## Zn2AsI [P3m1]
r2SCANh results
calculated band gap Eg: 1.26 eV

## PbSnGe2 [Cm]
DFT-PBEsol results
heat of formation: 0.17 eV per atom

## TlScS2 [P63/mmc], ε_biax = +2% in the (10-10) plane
DFT-HSE06 results
calculated band gap Eg: 1.39 eV
lab value: unstrained TlScS2 (P63/mmc): band gap 1.51 eV (optical)

## ordered Zr0.25Ti0.75O2 [Cmmm], ε_biax = -0.8% in the (010) plane
PET-OMat-S (machine-learned potential) results
energy difference ΔE with respect to the unstrained lattice: 2.580 meV per atom
mean biaxial stress (tension positive): -4.706 GPa

## ordered Si0.125Ge0.875 [I-42m]
MACE-MPA-0 (machine-learned potential) results
heat of formation: 0.01 eV per atom

## Hf2GeTiO8 [Pm]
DFT-HSE06 results
calculated band gap Eg: 4.99 eV

## NbRuPb2O6 [P4/mmm]
DFT (LDA) results
density of states N(E) averaged over approximately EF ± 0.2 eV: 0.386 states/eV per atom
electron spin polarization in an energy window around EF: -19.75 %
maximum local spin moment: 0.493 μ_B

## CsTlNb2O7 [P4/mmm], at 8 GPa
DFT-PBEsol results
length of lattice vector a: 3.786 Å
length of lattice vector c: 10.85 Å
crystallographic density Dx: 6.779 g cm⁻³
mean nearest-neighbour distance: 2.072 Å
minimum first-shell distance around Nb: 1.769 Å
maximum first-shell bond length around niobium: 1.944 Å

## β-MgCl2, +1.5% (0001) biaxial strain, out-of-plane dimension fixed
DFT (LDA) results
remark: without LO-TO splitting
highest Γ-point phonon frequency: 344 cm⁻¹

## SrBaTe2O6 [Pm]
DFT (LDA) results
remark: without LO-TO splitting
highest Γ-point phonon frequency: 743 cm⁻¹

## NiAg2GeO4 [Pmm2], ε_biax = +1% in the (001) plane
vdW-DF2 results
density of states N(E) averaged over approximately EF ± 0.2 eV: 0.236 states/eV per atom
electron spin polarization in an energy window around EF: 51.58 %
maximum local spin moment: 0.834 μ_B

## Sr2HfGeO6 [Fm-3m], on the lattice of Sr2HfSnO6
revPBE results
calculated min. direct gap: 2.735 eV

## Re2YSiC [Cmcm], pressurized to 8 GPa
DFT-PBE results
average volume per atom: 15.1 Å³ per atom

## rock-salt NbC [Fm-3m]
DFT-r2SCAN results
average volume per atom: 11.2 Å³ per atom
lab value: volume 11.16 Å³/atom (diffraction)

## NaTlSb2Se4 [C2/m]
SevenNet-0 (machine-learned potential) results
remark: without LO-TO splitting
highest Γ-point phonon frequency: 164 cm⁻¹

## Co6TaGeSi [P-6]
MACE-MPA-0 (machine-learned potential) results
polycrystalline shear modulus in the Voigt-Reuss-Hill approximation: 59.02 GPa
VRH-averaged elastic modulus E: 161.3 GPa
second-order elastic constant C11: 317.6 GPa
second-order elastic constant C12: 193.2 GPa
second-order elastic constant C13: 143.1 GPa
second-order elastic constant C33: 251.7 GPa

## ordered Mg0.5Zn0.5O [R3m], ε_biax = -1.5% in the (0001) plane
rigid-ion Morse (force field) results
average volume per atom: 11.7 Å³ per atom

## BiTaK2O6 [P4/mmm]
DFT (LDA) results
remark: without LO-TO splitting
highest Γ-point phonon frequency: 748 cm⁻¹

## Cs2InBiCl6 [P4/mmm], +3% shear strain between [110] and [001]
DFT-PBEsol results
calculated band gap Eg: 0.00 eV

## Fe4Zr3Sb2 [P-62m], +4.5% strain along the [11-20] axis, no transverse cell relaxation
DFT-PBE results
energy difference ΔE with respect to the unstrained lattice: 19.54 meV per atom
σ_uniaxial (tensile > 0): 7.527 GPa

## NaCl, in the unit cell of NaBr
PBEsol+D3 results
calculated band gap Eg: 4.61 eV
lab value: unstrained NaCl (Fm-3m): band gap 8.5 eV

## Ni3PdCo3Fe [P-4m2]
SevenNet-0 (machine-learned potential) results
heat of formation: 0.05 eV per atom

## AgLiClBr [P4/mmm], ε_biax = -2.4% in the (100) plane
PBE0@PBE results
calculated band gap Eg: 3.11 eV

## PdAu5Al6 [C2/m]
vdW-DF results
average volume per atom: 18.2 Å³ per atom

## FeOCl-type TiNBr
MACE-MPA-0+D3(BJ) (machine-learned potential) results
remark: without LO-TO splitting
highest Γ-point phonon frequency: 586 cm⁻¹

## α-MnS
DFT-PBE results
remark: not the ground state
average volume per atom: 16.5 Å³ per atom
lab value: volume 17.82 Å³/atom (diffraction)

## Al3YLa2O9 [P-3m1]
DFT-r2SCAN results
average volume per atom: 10.6 Å³ per atom

## ordered CdS0.5Te0.5 [P3m1]
DFT-PBEsol results
remark: without LO-TO splitting
highest Γ-point phonon frequency: 257 cm⁻¹

## half-Heusler BiNiLu
MACE-MPA-0+D3(BJ) (machine-learned potential) results
remark: without LO-TO splitting
highest Γ-point phonon frequency: 168 cm⁻¹

## CoC2N2S2, 2D sheet
DFT (LDA) results
maximum local spin moment: 0.701 μ_B

## Cd2AsCl [P3m1], pressurized to 6 GPa
DFT-PBE results
calculated band gap Eg: 0.00 eV

## NbFeBi [F-43m], on the lattice of NbFeSb
PET-OMat-S (machine-learned potential) results
polycrystalline shear modulus in the Voigt-Reuss-Hill approximation: 76.35 GPa
VRH-averaged elastic modulus E: 203.2 GPa
second-order elastic constant C11: 362.3 GPa
second-order elastic constant C12: 118.7 GPa
second-order elastic constant C44: 55.35 GPa
ν_VRH: 0.331